Simulation summary

compound & symmetry & theory & volume [Å³/atom] & measured \\
\hline
I3La2O3Sm & Cmme & r²SCAN & 27.0 & - \\
Pd3Pt3Sb2Si & P-62m & r²SCAN & 16.8 & - \\
P2O3 (phosphorus trioxide) & P-1 & HSE06+D3 & 13.4 & P2O3 (P21/m): volume 16.60 Å³/atom (diffraction) \\
Ba3Ni2O9Pt & Pnma & r2SCAN+U & 14.1 & - \\
BNdNi4 & Imma & r²SCAN & 12.6 & volume 12.88 Å³/atom (diffraction) \\
AlCaPd4 & P6/mmm & r²SCAN & 17.6 & - \\
MoNiO9P2 & Pnma & r2SCAN+U & 13.0 & - \\
O6RbTaTe & P4_122 & r²SCAN & 15.1 & - \\
Sc2S3 (scandium(III) sulfide) & Fddd & r²SCAN & 21.4 & - \\
B8Hf5Tl2 & P-3m1 & r²SCAN & 12.7 & - \\
ordered PdIn0.5Ga0.5 & P4/mmm & r²SCAN & 16.0 & - \\
Cu2Nb2O2Rb3Te6Tl & P2_1 & r²SCAN & 33.4 & - \\
LiO32Sr15 & P1 & r2SCAN0 & 14.1 & - \\
CNTaTi & P6_3mc & r²SCAN & 10.3 & - \\
K2CdSiO4 & I-4 & r²SCAN & 15.7 & - \\
Cu9Na & P4/nmm & r2SCAN+rVV10 & 13.8 & - \\
Ba4Cu5La2O14Ti & P4/mmm & r²SCAN & 14.1 & - \\
NbMoTe3I & C2/m & r2SCAN+rVV10 & 27.6 & - \\
HfW2O8 (hafnium tungstate) & P2_13 & GGA-PBEsol & 17.5 & - \\
Bi12O20Te & I23 & r2SCAN+rVV10 & 16.2 & - \\
Ca2Mg2ThGe3O12 & I-42d & r²SCAN & 12.1 & - \\
CuGe16Mg16Sb31 & P2 & HSEsol & 30.3 & - \\
Zn11Zr & I4_1/amd & r²SCAN & 14.7 & - \\
MoO6Sr3 & R-3 & r2SCAN+U & 15.9 & - \\